HSE predicts that Cd2BaAs2 (P63/mmc) has a theoretical energy band gap of 0.6 eV. As measured, Cd2BaAs2 (P-3m1) has a band gap of 0.73 eV (powder, photoluminescence).
r²SCAN predicts that AlRb2CsF6 (P4/nmm) has a theoretical energy band gap of 7.5 eV.
GGA-PBEsol gives CdMg2Sr (Fm-3m) a theoretical energy band gap of 0.0 eV.
r²SCAN predicts that Cd2SiF6 (R3m) has a theoretical energy band gap of 2.3 eV.